Simulation summary

formula & space group & system & theory & remark & theoretical energy band gap [eV] & observed \\
\hline
cubic PdSbTe(001) surface & P2$_{1}$3, No. 198 & film thickness 6.6 Å & GGA-PBE & doubtful: the gap is so narrow that the bands may be crossed or inverted & 0.05 & bulk PdSbTe (cobaltite type): band gap 0 eV (a metal, no gap) \\
monoclinic AlB$_{3}$N$_{4}$ & Pm, No. 6 & - & PBEsol+D3(BJ) & - & 2.58 & - \\
monoclinic SSb$_{2}$SeTe & P2$_{1}$/m, No. 11 & free-standing 2D crystal, 1 monolayer & HSE & - & 1.06 & - \\
rhombohedral chromium silicon tritelluride & R$\bar{3}$, No. 148 & - & HSE & - & 0.64 & band gap 0.4 eV (layered rhombohedral R-3, single crystal, 300 K, UV-visible absorption) \\
W3MoS7Te & Cm & sheet, 2 layers & PBE0@PBE & - & 2.24 & - \\
cubic H$_{4}$Li$_{3}$Na & Pm$\bar{3}$m, No. 221 & - & vdW-DF-cx & - & 3.57 & - \\
orthorhombic Al$_{2}$BN$_{3}$(100) surface & Cmc2$_{1}$, No. 36 & film thickness 4.5 Å & PBE0@PBE & - & 3.60 & - \\
orthorhombic AlCu$_{3}$(001) surface & Pmmn, No. 59 & film thickness 13.7 Å & r²SCAN & - & 0.00 & - \\
rhombohedral Li$_{2}$NbO$_{6}$Ta(11$\bar{2}$0) surface & R$\bar{3}$, No. 148 & film thickness 7.8 Å & HSE06@PBE & - & 4.61 & - \\
cubic PdSnZr & F$\bar{4}$3m, No. 216 & - & PBE0 & - & 1.29 & - \\
In2SeS & P3m1 & - & HSE06@PBE & - & 1.16 & - \\
trigonal Hf$_{3}$S$_{4}$Se$_{4}$Zr & P3m1, No. 156 & - & r²SCAN+rVV10 & - & 0.80 & - \\